crystal	symmetry	case	functional	remark	atomic volume [Å³ per atom]	measured
LiScHf2O6	R3	-	PBEsol	-	11.6	-
triclinic AlGa3TeSeS2	P1, No. 1	-	rev-vdW-DF2	doubtful: it relaxed to a cell whose proportions differ from the given one's by over 8%	24.8	-
rhombohedral ScGe<sub>3</sub>O<sub>6</sub>H<sub>3</sub>	R3m, No. 160	at 1.5 GPa	r2SCAN	-	13.2	-
rhombohedral iridium disulfide	R-3m, No. 166	-	rev-vdW-DF2	-	18.8	IrS2 (Pnma): volume 16.54 Å³/atom (diffraction)
MgHf2Pt4Zn	R-3m	-	PBEsol	-	16.4	-
orthorhombic ordered Zr<sub>0.5</sub>Ti<sub>2.5</sub>S<sub>4</sub>	Cmmm, No. 65	-1.5% uniaxial strain along [001]	MACE-MPA-0 (machine-learned potential)	-	16.8	-
Pb5S2SeTe2	I4mm	+2% biaxial strain in the (110) plane	MACE-MPA-0 (machine-learned potential)	-	32.8	-
hexagonal Fe<sub>2</sub>GaC	P-6m2, No. 187	-1% biaxial strain in the (10-10) plane	PET-OMat-S (machine-learned potential)	-	10.6	-
thortveitite-type indium disilicate	-	-1.6% uniaxial strain along [001]	HSE06	-	11.9	unstrained In2Si2O7 (C2/m): volume 11.89 Å³/atom (300 K, diffraction)
Cu3Au-type TiIr<sub>3</sub>	-	at 2 GPa	HSE06	-	14.0	TiIr3 (Pm-3m) at ambient pressure: volume 14.36 Å³/atom (diffraction)
Y2CoNi4Sn3	P-4m2	-	PET-OMat-S (machine-learned potential)	-	18.1	-
CsCl-type cobalt monosilicide	Pm-3m, No. 221	-1.6% uniaxial strain along [001]	r2SCAN	-	10.5	-